Computed values

ordered W₀.₅Mo₀.₅SeTe [P3m1], +2% biaxial strain in the (0001) plane | rev-vdW-DF2 | mean atomic volume: 23.6 Å^3/atom
CoFePdNi₅ [P4/mmm] | MACE-MPA-0 (machine-learned potential) (remark: without LO-TO splitting) | highest phonon wavenumber at q = 0 (without LO–TO splitting): 251 cm^-1
HfNbTi₂O₈ [Cmm2], +2% uniaxial strain along [100] | DFT (PBE) | DOS within ~0.4 eV of E_F: 0.343 states/eV per atom | spin polarization P close to the Fermi level: 38.99 % | largest local magnetic moment (spin contribution): 0.252 Bohr magnetons
Ca₃Zn₂O₅ [R3̄m] | rigid-ion Morse (force field) | lowest Γ-point phonon frequency excluding acoustic modes (imaginary reported as negative): 70.15 cm^-1
CuFeP [P6̄2m] | DFT (PBE) | formation energy from the elements: -0.07 eV/atom
TaNb₂P₃ [I4/mmm] | RPBE (remark: doubtful: it includes the strain energy of another functional's geometry) | formation energy from the elements: -0.55 eV/atom
Nb₆CN₂ [P312] | SevenNet-0 (machine-learned potential) | C44: 73.43 GPa | polycrystalline Poisson's ratio ν (Hill average): 0.381 | speed of sound (longitudinal, polycrystalline): 6.774 km s⁻¹ | transverse wave speed c_T in a polycrystalline solid: 2.974 km s⁻¹ | Θ_D (elastic): 414.9 K
TiVO4 [I-4m2], -2% biaxial strain in the (110) plane | DFT (PBEsol) | DOS within ~0.2 eV of E_F: 0.496 states/eV per atom | spin polarization P close to the Fermi level: 86.54 % | largest local magnetic moment (spin contribution): 0.682 Bohr magnetons | strain energy per atom: 5.729 meV/atom | ⟨σ_∥⟩ (tension positive): -4.282 GPa
TiCoSi₄ [Amm2] | PET-OMat-S (machine-learned potential) | mean atomic volume: 13.2 Å^3/atom
ordered SnHf₀.₅Ti₀.₅O₃ [I4mm] | PBEsol+U | computed E_gap: 1.35 eV
Ga₇As₆Sb [I4̄m2] | GFN1-xTB (tight binding) | C44: 32.95 GPa
PbSi₅Ge₆ [P3m1] | r2SCAN meta-GGA (remark: doubtful: it includes the strain energy of another functional's geometry) | formation energy from the elements: 0.12 eV/atom
AlV3O6 [R3], -1.2% uniaxial strain along [0001] | SevenNet-0 (machine-learned potential) | mean atomic volume: 10.2 Å^3/atom
Sr2MgIrO6 [Fm-3m] | PET-OMat-S (machine-learned potential) (remark: not the ground state) | mean atomic volume: 12.7 Å^3/atom
Ti₃O [P312] | DFT (PBEsol) | mean atomic volume: 13.2 Å^3/atom [measured: Ti3O (P-31c): volume = 13.72 Å³/atom (diffraction)]
ordered Mg₀.₇₅Zn₀.₂₅Te [Cmmm], +1.5% uniaxial strain along [001] | r2SCAN meta-GGA | strain energy per atom: 1.351 meV/atom | uniaxial tensile stress (negative in compression): 1.121 GPa